DFT results

Ba6 Cr3 O14 [P3] by DFT (PBEsol) → volume per atom 17 Å^3/atom
Ru5 W2 [R-3m] by r2SCAN+SOC → D(E) averaged from about 0.2 eV below to about 0.2 eV above E_F 1.081 states/eV per atom
S5 Sn1 Te1 V2 [P3m1], (0001)-plane biaxial strain: +1% by rev-vdW-DF2 → volume per atom 20 Å^3/atom
C6 Ti1 W3 Zr2 [P4mm] by DFT-LDA (remark: doubtful: it includes the strain energy of another functional's geometry) → ΔE_f -0.4 eV per atom
Cr3AlB4 [Pmmm] by DFT (PBEsol) → volume per atom 9 Å^3/atom [observed: volume 8.83 Å³/atom (diffraction)]
C1 N3 Nb3 Ti1 [R3m], (10-10)-plane biaxial strain: -1.5% by DFT (r2SCAN) → volume per atom 10 Å^3/atom
Na1 O2 Sb1 [C2/c] by hybrid DFT (HSE06) (remark: doubtful: it relaxed to a cell whose proportions differ from the given one's by over 8%) → calculated minimum direct band gap 2.569 eV, directional harmonic mean hole mass ⟨1/m_h*⟩⁻¹ 0.977 m0
As4 Ga3 In4 Sb3 [R3m], (0001)-plane biaxial strain: +2% by DFT (PBEsol) → volume per atom 29 Å^3/atom